First-principles data

Task: estimate the r²SCAN+rVV10 result for MgZn2Se3 (Cmc21) (temperature: 300).
Answer: lattice thermal conductivity in its best direction at 300 K by the Boltzmann equation in r2SCAN 12.82 W/(m K), mean lattice thermal conductivity with one isotope of each element at 300 K by the Boltzmann equation in r2SCAN 12.35 W/(m K), share of the heat-carrying phonons' scattering that is by four-phonon collisions at 300 K by the Boltzmann equation in r2SCAN 16.2 %, free path beyond which half of the heat is carried at 300 K by the Boltzmann equation in r2SCAN 166.1 nm, lattice thermal conductivity along a at 300 K by the Boltzmann equation in r2SCAN 11.07 W/(m K) and lattice thermal conductivity along b at 300 K by the Boltzmann equation in r2SCAN 11.75 W/(m K)
In the lab, MgZn2Se3 (alloy, P63mc) shows a thermal conductivity of 2.287 W/(m K) (295 K, photopyroelectric calorimetry).

Q: What does r²SCAN give for Ag2LiSb2Y (P-3m1, No. 164)?
A: The volume is 22.2 Å³ per atom.

Q: What does r²SCAN give for TiPd$_{2}$ (I4/mmm)?
A: The net moment is 0.00 μB per atom.

Q: What does r²SCAN+U give for karrooite (MgTi2O5) (Cmcm) (temperature: 300, carriers: holes, doping: 19)?
A: The polar phonon's effective energy is 84 meV and the longitudinal modulus, as AMSET was given it is 283 GPa.

Task: estimate the r²SCAN+rVV10 result for the (001) surface of LaAgIn$_{5}$ (P4/mmm).
Answer: surface energy 0.92 J/m²

Q: What does r²SCAN give for the (311) surface of Nb$_{2}$NiSi$_{2}$ (C2/m) (spin polarisation off)?
A: The work function is 4.26 eV.

Q: What does r²SCAN+rVV10 with the gap of HSE06, with independent particles give for chalcopyrite silver gallium selenide?
A: The highest principal long-wave refractive index is 2.70 and the energy of the single oscillator that stands for its dispersion is 4.5 eV.

Task: estimate the full matrix elements in PBEsol, on HSE06's bands result for ordered CdTe$_{0.25}$Se$_{0.75}$ (P-43m) (carriers: electrons).
Answer: electron mobility from full matrix elements 1100 cm²/(V s)

Q: What does HSE give for Cd$_{3}$BeSe$_{4}$ (P-43m)?
A: The calculated band gap is 2.07 eV.

Q: What does G0W0@r²SCAN give for Sb$_{4}$SiTe$_{7}$ (P-3m1) (start: r²SCAN)?
A: The least direct gap by G0W0 from r2SCAN is 0.57 eV and the excess of the least direct gap over the band gap by G0W0 from r2SCAN is 0.00 eV.

Task: estimate the r²SCAN result for the (101) surface of byströmite (magnesium antimonate).
Answer: surface energy 1.60 J/m²

Task: estimate the r²SCAN+rVV10 result for Dy(CN$_{2}$)F (Cmcm).
Answer: volume 11.5 Å³ per atom

Task: estimate the r²SCAN result for SmPdGa (Pnma) (remark: 4f moments left out).
Answer: net moment 0.00 μB per atom

Task: estimate the GGA-PBEsol result for CaNiIn$_{4}$ (Cmcm) (compare: mixture).
Answer: volume in PBEsol 21.83 Å³ per atom and formation energy in PBEsol -0.343 eV per atom
Measurements on it find a volume of 22.13 Å³/atom (diffraction).

Task: estimate the r²SCAN result for SrPd5 (P6/mmm).
Answer: energy of formation -0.38 eV per atom

Q: What does r²SCAN give for Zn$_{3}$BeO$_{4}$ (I-42m)?
A: The density is 5.42 g/cm³, the energy above competing phases is 39 meV/atom and the cohesive energy is 4.38 eV/atom.

Task: estimate the r²SCAN+rVV10 result for ZnSiSb$_{2}$ (I-42d).
Answer: lattice thermal conductivity along a at 300 K by the Boltzmann equation in r2SCAN 21.78 W/(m K), lattice thermal conductivity along b at 300 K by the Boltzmann equation in r2SCAN 21.78 W/(m K), lattice thermal conductivity along c at 300 K by the Boltzmann equation in r2SCAN 20.45 W/(m K), free path beyond which half of the heat is carried at 300 K by the Boltzmann equation in r2SCAN 427.1 nm, mean lattice thermal conductivity with one isotope of each element at 300 K by the Boltzmann equation in r2SCAN 21.88 W/(m K) and share of the heat-carrying phonons' scattering that is by four-phonon collisions at 300 K by the Boltzmann equation in r2SCAN 15.1 %

Q: What does HSE give for lead metatantalate (PbTa$_{2}$O$_{6}$) (C2/c)?
A: The energy of formation is -2.59 eV per atom.

Task: estimate the G0W0@r²SCAN result for defect chalcopyrite zinc aluminum selenide (gap: G0W0).
Answer: calculated least direct gap by G0W0, before the exciton 3.98 eV

Q: What does r²SCAN+rVV10 give for LiTi$_{2}$S$_{4}$ (C2/m)?
A: The plasma frequency along a is 1.81 eV, the plasma frequency along b is 3.74 eV, the plasma frequency along c is 3.43 eV and the highest plasma frequency of any direction is 3.74 eV.

Task: estimate the Boltzmann equation in the hybrid HSE06 result for ordered Mg$_{0.25}$Cd$_{0.75}$Se (P-43m).
Answer: share of the lattice thermal conductivity that is tunnelling between modes at 300 K by the Boltzmann equation in HSE06 2.00 %, ratio of the best direction's lattice thermal conductivity to the worst's at 300 K by the Boltzmann equation in HSE06 1.00, lattice thermal conductivity in its worst direction at 300 K by the Boltzmann equation in HSE06 6.32 W/(m K), mean width of the phonons, as a share of their frequency, at 300 K by the Boltzmann equation in HSE06 1.50 % and mean lattice thermal conductivity in HSE06 at 300 K 6.32 W/(m K)

Q: What does HSE06+D3 give for ScGeSe3 (Cmc21)?
A: The volume is 22.6 Å³ per atom.

Task: estimate the r²SCAN+rVV10 result for KReO4 (I41/a).
Answer: calculated least direct gap 4.53 eV

Q: What does r²SCAN+rVV10 give for chalcopyrite zinc silicon arsenide?
A: The lattice thermal conductivity in its best direction at 300 K by the Boltzmann equation in r2SCAN is 23.60 W/(m K).